Computed values

optB88-vdW run on VPd3 (Pm-3m) (remark: not the ground state) finished: V/N = 14.7 Å^3/atom [observed: VPd3 (I4/mmm): volume = 14.34 Å³/atom (diffraction)]
rev-vdW-DF2 run on SiSb2Se4 (R-3m) finished: V/N = 25.1 Å^3/atom
r²SCAN run on MgHg2Se2Te (Cm) finished: V/N = 30.4 Å^3/atom
HSE06 run on H4SnNBr3 (R3) finished: V/N = 23.7 Å^3/atom
BEEF-vdW run on MgSbO2F (P21/m), -2% uniaxial strain along [001] finished: V/N = 14.4 Å^3/atom
HISS+SOC run on YZr2Au (P4mm) finished: V/N = 23.9 Å^3/atom
PET-OMAD-S (machine-learned potential) run on Cs2PdS2 (Immm) finished: V/N = 27.9 Å^3/atom
LDA run on MoSe2 (P42/mnm) finished: V/N = 21.0 Å^3/atom
GGA-PBEsol run on Na2MnSnCl6 (R3) finished: V/N = 24.9 Å^3/atom
r²SCAN run on ZnCd3S4 (P-43m) finished: V/N = 23.8 Å^3/atom
SevenNet-l3i5 (machine-learned potential) run on ilmenite-type NiTiO3, -0.5% strain applied along the [0001] axis (remark: not the ground state) finished: V/N = 10.4 Å^3/atom [observed: unstrained NiTiO3 (R-3): volume = 10.08 Å³/atom (diffraction)]
GGA-PBEsol run on stannite Cu2ZnGeTe4, +1.5% strain applied along the [100] axis finished: V/N = 26.7 Å^3/atom
MS2 run on NbIrZn (P-62m) finished: V/N = 15.0 Å^3/atom
HSE06 run on Mg2CdTi3Ru3Ir3 (Imm2) finished: V/N = 14.7 Å^3/atom
PET-OMat-S (machine-learned potential) run on VFe4 (I4/mmm) finished: V/N = 11.8 Å^3/atom
GFN1-xTB (tight binding) run on beta-Si3N4 (P63/m), at 9 GPa finished: V/N = 10.9 Å^3/atom [observed: Si3N4 (P63/m) at ambient pressure: volume = 10.40 Å³/atom (295 K, diffraction)]
GGA-PBEsol run on AuNiO2 (R-3m) finished: V/N = 11.2 Å^3/atom
r²SCAN run on Zn3S2Se (Cmc21) finished: V/N = 20.6 Å^3/atom
GGA-PBEsol run on W8Pd (I4/mmm) finished: V/N = 15.7 Å^3/atom
LDA run on NiSn (P63/mmc) finished: V/N = 16.4 Å^3/atom [observed: volume = 18.18 Å³/atom (diffraction)]
HSE06 run on FePd2Cu (P4/mmm), +1.5% strain applied along the [001] axis (remark: doubtful: the cells may be in different spin or electronic states, so their differences needn't come from the stated change) finished: V/N = 14.1 Å^3/atom
HSE06 run on TiRu7 (Fm-3m) finished: V/N = 13.5 Å^3/atom
r²SCAN run on TiMoRu3Co3 (P-4m2) finished: V/N = 12.6 Å^3/atom
GGA-PBEsol run on Cs2LiAg3F6 (C2) finished: V/N = 17.3 Å^3/atom